With rev-vdW-DF2, we obtain for Si4Ta3Zr [Pmm2] a density of states within about 0.2 eV of the Fermi level of 0.451 states/eV per atom.

With PET-OMat-S+D3(BJ) (machine-learned potential), we obtain for ordered W0.5Mo0.5S0.5Se1.5 [Cm] a shear modulus (Hill average) of 35.54 GPa, a Young's modulus (Hill average) of 87.74 GPa and a Poisson's ratio (Hill average) of 0.234.

Calculations on AgAuCuSn [P3m1] (-2% biaxial strain in the (0001) plane) with r²SCAN yield a density of states within about 0.2 eV of the Fermi level of 0.394 states/eV per atom, a mean Fermi velocity of 9.380 10⁵ m/s and a mean in-plane stress, positive in tension of -2.244 GPa.

With PBEsol, we obtain for HfZrNi2Al2 [P-62m] a volume of 15 Å³ per atom.

Calculations on tetragonal CaCl2 with GLLB-SC yield a calculated band gap of 9.6 eV. Measurements on CaCl2 (Pnnm) find a band gap of 10.5 eV (single crystal, XPS and quantum yield).

With PBE, we obtain for BiNbO4 [Pnna] a shear modulus (Hill average) of 22.34 GPa, a Young's modulus (Hill average) of 60.80 GPa, a Poisson's ratio (Hill average) of 0.360, a longitudinal speed of sound in a polycrystal of 3.829 km/s, a transverse speed of sound in a polycrystal of 1.789 km/s and an elastic Debye temperature of 245.9 K.

Calculations on CaF2 [Fm-3m] with GW (G₀W₀@PBE) yield a calculated smallest direct gap of 10.94 eV. Experiment gives it a smallest direct gap of 12.1 eV (far-UV reflectance).

Calculations on B2Ga2N3P [Pmm2] with vdW-DF-C09 yield a density of states within about 0.2 eV of the Fermi level of 0.186 states/eV per atom.

Calculations on cubic Br3CsSn (under biaxial strain of +1.6% in the (001) plane) with HSE06 yield a calculated band gap of 1.2 eV.

Calculations on CrGa2O5 [Cmcm] with r²SCAN yield a net magnetic moment of 0.2 μB per atom.

Calculations on L12 Pd3Sn with r²SCAN yield a volume of 16 Å³ per atom. Experiment gives it a volume of 15.71 Å³/atom (diffraction).

With AM05, we obtain for NiW [P4/mmm] a density of states within about 0.2 eV of the Fermi level of 0.908 states/eV per atom.